{"compound": "ω-zirconium", "space_group": "P6/mmm, No. 191", "measured": "Zr (Im-3m): volume = 23.72 Å³/atom (diffraction)", "method": "HSE03", "V/N [Å³ per atom]": 23}
{"compound": "Ti3Ir2NiSi3", "space_group": "P-62m", "method": "r2SCAN+rVV10", "V/N [Å³ per atom]": 14}
{"compound": "In2Si2O7", "space_group": "C2/m", "system": "-0.8% uniaxial strain along [010]", "measured": "unstrained In2Si2O7 (C2/m): volume = 11.89 Å³/atom (300 K, diffraction)", "method": "PBEsol", "V/N [Å³ per atom]": 12}
{"compound": "wurtzite GaN", "space_group": "P63mc", "measured": "volume = 11.52 Å³/atom (diffraction)", "method": "Stillinger-Weber (force field)", "V/N [Å³ per atom]": 11}
{"compound": "CaZnGa₄O₈", "space_group": "F4̄3m, No. 216", "method": "PET-MAD-S 1.6 (machine-learned potential)", "V/N [Å³ per atom]": 11}
{"compound": "Si₃C₂", "space_group": "Cm, No. 8", "method": "PET-OMAD-S (machine-learned potential)", "V/N [Å³ per atom]": 12}
{"compound": "MgNbPt₂", "space_group": "Cmmm, No. 65", "method": "r2SCAN+SOC", "V/N [Å³ per atom]": 16}
{"compound": "CdZn₃O₄", "space_group": "R3m, No. 160", "method": "r2SCAN", "V/N [Å³ per atom]": 13}
{"compound": "BeS", "space_group": "P42/mnm", "system": "+1% uniaxial strain along [001]", "method": "PBEsol", "V/N [Å³ per atom]": 15}
{"compound": "β-beryllium oxide", "system": "-2% uniaxial strain along [110]", "measured": "unstrained BeO (P42/mnm): volume = 6.97 Å³/atom (diffraction)", "method": "r2SCAN", "V/N [Å³ per atom]": 7}
{"compound": "Sn₄SiGe₃", "space_group": "Cm, No. 8", "system": "-0.5% uniaxial strain along [001]", "method": "SevenNet-0+D3(BJ) (machine-learned potential)", "V/N [Å³ per atom]": 28}
{"compound": "SiGe", "space_group": "C2/m, No. 12", "method": "GFN1-xTB (tight binding)", "V/N [Å³ per atom]": 23}
{"compound": "CuHg₂GaTe₄", "space_group": "I4̄, No. 82", "method": "HSE06", "V/N [Å³ per atom]": 31}
{"compound": "Ca₃Sc₂O₆", "space_group": "I4/mmm, No. 139", "method": "LDA", "V/N [Å³ per atom]": 13}
{"compound": "zinc-blende GaSb", "space_group": "F-43m", "system": "at 3 GPa", "method": "r2SCAN+D4", "V/N [Å³ per atom]": 27}
{"compound": "Y₂NiCuC", "space_group": "P4/mmm, No. 123", "method": "r2SCAN+rVV10", "V/N [Å³ per atom]": 18}
{"compound": "Cu₄SiGeS₄Te₂", "space_group": "Cm, No. 8", "method": "PBEsol", "V/N [Å³ per atom]": 20}
{"compound": "Zr₂Rh₆B", "space_group": "Fm3̄m, No. 225", "method": "r2SCAN", "V/N [Å³ per atom]": 14}
{"compound": "TaNbMo", "space_group": "I4/mmm, No. 139", "method": "BEEF-vdW", "V/N [Å³ per atom]": 17}
{"compound": "Ti₂RhZn", "space_group": "Fm3̄m, No. 225", "method": "PET-OMAD-S (machine-learned potential)", "V/N [Å³ per atom]": 15}
{"compound": "ilmenite-type zinc metagermanate", "method": "r2SCAN", "V/N [Å³ per atom]": 10}
{"compound": "Rb₂GeF₄Br₂", "space_group": "I4/mmm, No. 139", "system": "+2.25% biaxial strain in the (100) plane", "method": "r2SCAN+rVV10", "V/N [Å³ per atom]": 25}
{"compound": "LiZrSe₂", "space_group": "P3̄m1, No. 164", "method": "r2SCAN", "V/N [Å³ per atom]": 20}
{"compound": "hexagonal iron germanide", "space_group": "P6/mmm, No. 191", "measured": "FeGe (P213): volume = 12.89 Å³/atom (diffraction)", "method": "vdW-DF-cx", "V/N [Å³ per atom]": 14}